First-principles data

1. YVCu2Si4 in P4mm: LDA density of states within about 0.2 eV of the Fermi level 0.386 states/eV per atom
2. VGeSi in F222, +0.8% biaxial strain in the (010) plane: PET-OMat-S (machine-learned potential) volume 14 Å³ per atom
3. VNi4Ga in P63mc: GGA-PBE largest spin moment on one atom 0.970 μB
4. ordered Sn0.2Si0.8C in P3m1, -3.6% biaxial strain parallel to (0001): GW (G0W0 from PBE) calculated band gap 0.9 eV
5. LaY2N3 in P-3m1: MACE-MPA-0 (machine-learned potential) lowest optical phonon at the zone centre (negative if imaginary) 53.04 cm⁻¹
6. SrSnTi2Se6 in P4/mmm, at a pressure of 3 GPa: PET-OMAD-S (machine-learned potential) volume 23 Å³ per atom
7. La2ScFeO6 in R-3, at 20 GPa: PBEsol+U magnetic moment 0.5 μB per atom
8. SrGa2 in P6/mmm, -0.8% uniaxial strain along [1-100]: PET-OMAD-S (machine-learned potential) volume 25 Å³ per atom
9. GeSi2O6 in C2: rigid-ion Morse (force field) volume 14 Å³ per atom
10. TiO2-II in Pbcn, +1.6% uniaxial strain along [001]: LAK calculated smallest direct gap 3.017 eV; vs experiment: unstrained TiO2 (anatase, I41/amd): smallest direct gap 3.98 eV (experiment quoted from earlier work)
11. Ge2Si3 in C2/m, -2% biaxial strain in the (001) plane: HSE06@PBE calculated band gap 0.8 eV
12. Cs4TiSnCl12 in P4/mmm: PET-MAD-S 1.6 (machine-learned potential) formation energy -2.0 eV per atom
13. GaAl2As3 in P3m1: GGA-PBEsol (remark: doubtful) static dielectric constant 13
14. ordered AlSe0.75S0.25 in P3m1: HSE calculated smallest direct gap 3.143 eV
15. LiBiO3 (lithium bismuthate) in R3c, at a pressure of 12 GPa: GLLB-SC calculated smallest direct gap 2.471 eV; vs experiment: LiBiO3 (Pccn) at ambient pressure: optical gap 1.8 eV (diffuse reflectance)
16. Fe3CoPt4Ni4 in Pmm2, -1% strain applied along the [100] axis: PET-OMat-S (machine-learned potential) volume 13 Å³ per atom
17. ordered In0.25Ga0.125Al0.625N in P3m1, (0001) in-plane biaxial strain of +1.6%, no out-of-plane cell relaxation: GGA-PBE hole mass (harmonic mean over directions) 0.784 m_e, energy relative to the unstrained cell 7.279 meV/atom, mean in-plane stress, positive in tension 6.007 GPa
18. AlB5P6 in Amm2: LDA (remark: doubtful: it includes the strain energy of another functional's geometry) formation energy 0.2 eV per atom
19. bcc potassium: AM05 density of states within about 0.2 eV of the Fermi level 0.650 states/eV per atom, mean Fermi velocity 9.084 10⁵ m/s, Drude plasma energy (mean over directions) 4.635 eV, resistivity times mean free path, ρλ (mean over directions) 20.42 10⁻¹⁶ Ω m²; vs experiment: plasma energy 3.84 eV (300 K, extrapolated from infrared, Drude fit from infrared)
20. CoPt2NiAl4 in I4mm: GGA-PBEsol density of states within about 0.2 eV of the Fermi level 0.425 states/eV per atom, spin polarisation near the Fermi level 9.71 %, largest spin moment on one atom 0.542 μB
21. HfZrN2 in P4/mmm: GGA-PBEsol calculated band gap 0.0 eV
22. CrTiCN in Cm: WC density of states within about 0.4 eV of the Fermi level 0.384 states/eV per atom, largest spin moment on one atom 1.664 μB
23. ordered Sn0.25Si0.75C in Pmm2: PBE+D3(BJ) lowest optical phonon at the zone centre (negative if imaginary) 168.8 cm⁻¹
24. SnPbSTe in R3m: HSE calculated band gap 1.0 eV
25. Sr5Co2MoO10 in I4/mmm: PBE+U magnetic moment 0.4 μB per atom
26. Zn3Se2Te in P63mc: GGA-PBEsol formation energy -0.6 eV per atom
27. CdI2-type MgBr2 in P-3m1, +1% biaxial strain in the (0001) plane, other dimensions held: PBE+D3(BJ) lowest optical phonon at the zone centre (negative if imaginary) 93.22 cm⁻¹, mean electronic relative permittivity 3.392, long-wavelength refractive index (mean over directions) 1.842, birefringence (extraordinary less ordinary index) -0.099
28. LuVO4 (lutetium orthovanadate) in P21, lattice parameters set to LuNbO4 values: GGA-PBE mean distance to the nearest neighbour 1.890 Å, mean distance from the V site to its 7 nearest neighbours 2.091 Å
29. Mg3P2 (magnesium phosphide) in Pn-3m: PBE+D3 formation energy -0.4 eV per atom; vs experiment: Mg3P2 (Ia-3): formation enthalpy -464.6 kJ/mol (298 K, relative to white phosphorus)
30. ZnMgFeH6 in F-43m: mBJ electron effective mass 1.10 electron masses
31. ordered SnS1.5Se0.5 in Cm: PBE+D3(BJ) energy relative to the Cm order with 33% unlike pairs 4.834 meV/atom
32. HfS2 (hafnium disulfide) in P63mc: LDA formation energy -1.8 eV per atom